Simulation summary

At the B3LYP level, Hg7Mg9O16 in C2/m (nonmagnetic calculation) shows a mean atomic volume of 13.7 Å³/atom.
According to r2SCAN meta-GGA, ReCr4 in I4/m has a mean atomic volume of 12.9 Å³/atom.
At the r2SCAN meta-GGA level, Y7Pt3 in P63mc shows a mean atomic volume of 27.0 Å³/atom.
At the r²SCAN+rVV10 level, Ni12Y2As7 in P-6 shows a mean atomic volume of 13.4 Å³/atom.
In the lab, Ca2BiO6As (Cmc21) shows a volume of 14.75 Å³/atom (diffraction). According to r2SCAN meta-GGA, Ca2BiO6As in Cmc21 has a mean atomic volume of 14.7 Å³/atom.
At the r2SCAN meta-GGA level, Ti6Sn2N in P-3m1 shows a mean atomic volume of 16.2 Å³/atom.
According to r2SCAN meta-GGA, Rh3ScGe2 in P63/mmc has a mean atomic volume of 15.1 Å³/atom.
According to HSE06 hybrid DFT, Cu2CdSiTeS3 in Cm has a mean atomic volume of 21.4 Å³/atom.
According to HSE06 hybrid DFT, Zn2HgMgS4 in I-42m has a mean atomic volume of 22.0 Å³/atom.
At the r2SCAN meta-GGA level, Pd3RbO6 in C2/m shows a mean atomic volume of 16.6 Å³/atom.
According to HSE06+D3, CrTe16Se7O56 in Cm has a mean atomic volume of 15.0 Å³/atom.
At the r²SCAN+rVV10 level, Y3H2 in P63/mmc shows a mean atomic volume of 20.5 Å³/atom.
According to r²SCAN+rVV10, Bi2Pd5 in C2/m has a mean atomic volume of 17.8 Å³/atom.
According to r2SCAN meta-GGA, CuNi4Tb in Cmmm has a mean atomic volume of 13.4 Å³/atom.
According to r²SCAN+rVV10, ZnMg2As2 in P3m1 has a mean atomic volume of 19.8 Å³/atom.
According to r2SCAN meta-GGA, HfNb3C4 in Pm-3m has a mean atomic volume of 11.5 Å³/atom.
When Zn2V2O7 (C2/m) is measured, the volume is 12.71 Å³/atom (diffraction). According to r²SCAN+rVV10, alpha-zinc pyrovanadate has a mean atomic volume of 12.8 Å³/atom.
According to r2SCAN meta-GGA, La3Co4Si4 in Immm has a mean atomic volume of 18.3 Å³/atom.
In experiments on Ir7Sn4B3 (P63/m), the volume is 14.96 Å³/atom (diffraction). According to r2SCAN meta-GGA, Ir7Sn4B3 in P63/m has a mean atomic volume of 15.1 Å³/atom.
According to r2SCAN meta-GGA, ZnLiNaP2O7 in P21/c has a mean atomic volume of 12.3 Å³/atom.
At the vdW-DF-cx level, Pb3Te2Br2 in R-3m shows a mean atomic volume of 34.4 Å³/atom.
At the r²SCAN+rVV10 level, SiSe in Pnma shows a mean atomic volume of 21.9 Å³/atom.
At the r2SCAN meta-GGA level, Sn3Co2Fe in Pmma shows a mean atomic volume of 17.5 Å³/atom.
At the r²SCAN+rVV10 level, PbMgCa in Pnma shows a mean atomic volume of 27.4 Å³/atom.
At the r²SCAN+rVV10 level, WNb3Se8 in Cm shows a mean atomic volume of 21.9 Å³/atom.
According to r²SCAN+rVV10, PtSe in P42/m has a mean atomic volume of 19.6 Å³/atom.
According to r2SCAN meta-GGA, BeZn4S5 in I-4m2 has a mean atomic volume of 18.5 Å³/atom.
As measured, K2SbF5 (Cmcm) has a volume of 17.31 Å³/atom (diffraction). At the r2SCAN meta-GGA level, potassium pentafluoroantimonate(III) in Cmcm shows a mean atomic volume of 16.9 Å³/atom.
Experiment gives Li3BN2 (P42/mnm) a volume of 9.45 Å³/atom (diffraction). At the r2SCAN meta-GGA level, lithium nitridoborate in P42/mnm shows a mean atomic volume of 9.3 Å³/atom.
Experiment gives NiSe (P63/mmc) a volume of 15.55 Å³/atom (diffraction). According to r²SCAN+rVV10, NiSe in P42/m has a mean atomic volume of 16.8 Å³/atom.
In the lab, Al8C3N4 (R-3m) shows a volume of 10.93 Å³/atom (diffraction). According to r2SCAN meta-GGA, Al8C3N4 in R-3m has a mean atomic volume of 11.0 Å³/atom.
At the HSE06 hybrid DFT level, LaSb3Se6 in P21/m shows a mean atomic volume of 28.3 Å³/atom.